{"compound": "PbCd2SeTe2", "space_group": "No. 156", "system": "1 GPa", "method": "HSE06", "calculated direct band gap [eV]": 1.160, "directionally averaged hole effective mass (harmonic mean) [m0]": 0.360}
{"compound": "SrScAgTe3", "space_group": "No. 12", "method": "LDA", "remark": "doubtful: the gap is so narrow that the bands may be crossed or inverted", "calculated direct band gap [eV]": 0.290}
{"compound": "Cs2HgSe2", "space_group": "No. 12", "method": "mTASK", "calculated direct band gap [eV]": 3.448, "lab value": "Cs2HgSe2 (Pbam): optical gap = 3.0 eV (at an unstated temperature, by diffuse reflectance, on a powder)"}
{"compound": "MgZn3Cd6S2Te8", "space_group": "No. 1", "method": "PBE0", "calculated direct band gap [eV]": 2.175}
{"compound": "AsOF", "space_group": "No. 9", "system": "2 GPa", "method": "r2SCAN", "calculated direct band gap [eV]": 4.607}
{"compound": "Cd3Mg3S2Se4", "space_group": "No. 156", "system": "-3% strain applied along the [11-20] axis", "method": "CAM-B3LYP", "calculated direct band gap [eV]": 4.764}
{"compound": "Ba2LaTaO6", "space_group": "C2/m", "method": "MN12-SX", "calculated direct band gap [eV]": 5.268}
{"compound": "Al7As4Sb3", "space_group": "No. 146", "method": "r2SCAN", "calculated direct band gap [eV]": 2.096}
{"compound": "CaGeO3 wollastonite", "space_group": "P-1", "system": "+2.4% biaxial strain in the (001) plane, other dimensions held", "method": "HSE06", "calculated direct band gap [eV]": 5.279}
{"compound": "Li5HCl4", "space_group": "I4/mmm", "system": "+2% uniaxial strain along [110], other dimensions held", "method": "HSE03", "calculated direct band gap [eV]": 5.575}
{"compound": "Ca2B2SiO7", "space_group": "P-421m", "system": "-1% uniaxial strain along [100]", "method": "HSE06", "calculated direct band gap [eV]": 7.875}
{"compound": "SrAg2SeTe", "space_group": "P3m1", "system": "+3% biaxial strain in the (10-10) plane", "method": "HSE06", "calculated direct band gap [eV]": 1.006, "E(ε) − E(0) [meV atom⁻¹]": 10.90, "mean in-plane normal stress in the tension-positive convention [GPa]": 2.072}
{"compound": "Sc2O3", "space_group": "No. 61", "system": "biaxially strained by +3.6% in the (100) plane", "method": "HSE06", "calculated direct band gap [eV]": 5.733, "directionally averaged hole effective mass (harmonic mean) [m0]": 1.299, "mean in-plane normal stress in the tension-positive convention [GPa]": 10.26, "lab value": "unstrained Sc2O3 (Ia-3): band gap = 5.7 eV"}
{"compound": "Sn3ZrSSe7", "space_group": "No. 8", "method": "HSE06", "calculated direct band gap [eV]": 1.044}
{"compound": "Zr3S2Se2Te2", "space_group": "No. 156", "method": "HSE12", "remark": "doubtful", "calculated direct band gap [eV]": 0.735}
{"compound": "In2O3", "space_group": "No. 12", "system": "4 GPa", "method": "HSE06", "calculated direct band gap [eV]": 2.321, "lab value": "In2O3 (Ia-3) at ambient pressure: optical gap = 3.7 eV (roughly, the onset of strong absorption, above a weak onset, at an unstated temperature)"}
{"compound": "CsYHgSe3", "space_group": "No. 63", "system": "+0.75% strain applied along the [010] axis", "method": "r2SCAN", "calculated direct band gap [eV]": 1.828, "lab value": "unstrained CsYHgSe3 (Cmcm): band gap = 2.54 eV (single crystal, (001) face, single-crystal optical absorption)"}
{"compound": "RhTeBr", "space_group": "No. 156", "method": "vdW-DF", "calculated direct band gap [eV]": 1.186}
{"compound": "Ba2Sr4N3H3", "space_group": "C2/m", "system": "+1.5% biaxial strain in the (010) plane", "method": "HSE03", "calculated direct band gap [eV]": 2.411, "E(ε) − E(0) [meV atom⁻¹]": 2.215, "mean in-plane normal stress in the tension-positive convention [GPa]": 1.120}
{"compound": "Ga4AlB3As8", "space_group": "No. 25", "method": "r2SCAN+D4", "calculated direct band gap [eV]": 0.550}
{"compound": "C6H7N3OS", "space_group": "No. 14", "system": "3 GPa", "method": "LDA", "calculated direct band gap [eV]": 2.205}
{"compound": "Bi3InS6", "space_group": "No. 160", "system": "1.5 GPa", "method": "HSE06+D3", "calculated direct band gap [eV]": 1.374}
{"compound": "Al2PSb", "space_group": "No. 122", "system": "-0.8% strain applied along the [100] axis", "method": "MS1", "calculated direct band gap [eV]": 1.657}
{"compound": "CsYbBr3", "space_group": "No. 221", "method": "DD-PBE0", "remark": "4f levels left out", "calculated direct band gap [eV]": 7.076}